{"formula": "Al4Mn8Y", "sg": "I-4m2, #119", "xc": "DFT-r2SCAN", "average volume per atom [A^3/atom]": 15.8}
{"formula": "UBC", "sg": "Cmcm, #63", "case": "spin-paired calculation", "xc": "DFT-r2SCAN", "average volume per atom [A^3/atom]": 11.8}
{"formula": "Cs3I3O7", "sg": "P1, #1", "xc": "r2SCAN+rVV10", "average volume per atom [A^3/atom]": 22.6}
{"formula": "RbNaFe2O4", "sg": "P21", "xc": "DFT-PBE", "average volume per atom [A^3/atom]": 16.1}
{"formula": "SnNiLi", "sg": "F-43m, #216", "xc": "DFT-r2SCAN", "average volume per atom [A^3/atom]": 17.2}
{"formula": "MnP-type VS", "case": "spin-paired calculation", "xc": "r2SCAN+D4", "average volume per atom [A^3/atom]": 13.4, "expt.": "VS (Pnma): volume 14.11 Å³/atom (diffraction)"}
{"formula": "BiRhTe", "sg": "Pca21", "xc": "DFT-r2SCAN", "average volume per atom [A^3/atom]": 23.6}
{"formula": "NiHgF5", "sg": "Immm, #71", "xc": "r2SCAN+U", "average volume per atom [A^3/atom]": 14.1}
{"formula": "LaNi4Zn", "sg": "Cmmm", "xc": "DFT-r2SCAN", "average volume per atom [A^3/atom]": 14.5}
{"formula": "perovskite KMgF3", "sg": "Pm-3m", "xc": "DFT-HSE06", "average volume per atom [A^3/atom]": 12.8, "expt.": "volume 12.67 Å³/atom (diffraction)"}
{"formula": "Zn4Ca3Si2", "sg": "Imm2, #44", "xc": "DFT-r2SCAN", "average volume per atom [A^3/atom]": 19.9}
{"formula": "CdBe2As2", "sg": "P-3m1, #164", "xc": "DFT-HSE06", "average volume per atom [A^3/atom]": 16.8}
{"formula": "In2Ho4O9", "sg": "C2/m, #12", "xc": "DFT-r2SCAN", "average volume per atom [A^3/atom]": 13.1}
{"formula": "VNbF6", "sg": "I4/m, #87", "xc": "DFT-PBE", "average volume per atom [A^3/atom]": 16.3}
{"formula": "AlRbSe2", "sg": "I-4m2, #119", "xc": "r2SCAN+rVV10", "average volume per atom [A^3/atom]": 27.0}
{"formula": "TiRb2H6", "sg": "Fm-3m, #225", "xc": "DFT-r2SCAN", "average volume per atom [A^3/atom]": 19.0}
{"formula": "Rb2GaB5O10·4H2O", "sg": "C2221", "xc": "DFT-r2SCAN", "average volume per atom [A^3/atom]": 11.5}
{"formula": "Fe2Ge2O7", "sg": "C2/m", "xc": "DFT-r2SCAN", "average volume per atom [A^3/atom]": 11.6}
{"formula": "CuAg3F6", "sg": "P4/mnc, #128", "xc": "DFT-r2SCAN", "average volume per atom [A^3/atom]": 13.4}
{"formula": "ScTl3F6", "sg": "Cc, #9", "xc": "DFT-r2SCAN", "average volume per atom [A^3/atom]": 18.4}
{"formula": "SnRh2Sm", "sg": "Fm-3m, #225", "xc": "DFT-PBE", "average volume per atom [A^3/atom]": 19.1}
{"formula": "cubic InN", "xc": "DFT-r2SCAN", "average volume per atom [A^3/atom]": 15.6, "expt.": "InN (P63mc): volume 15.39 Å³/atom (diffraction)"}
{"formula": "SrAg2SiTe4", "sg": "I-42m", "xc": "HSEsol", "average volume per atom [A^3/atom]": 29.9}
{"formula": "GaCdEr", "sg": "P-62m, #189", "xc": "DFT-r2SCAN", "average volume per atom [A^3/atom]": 21.3}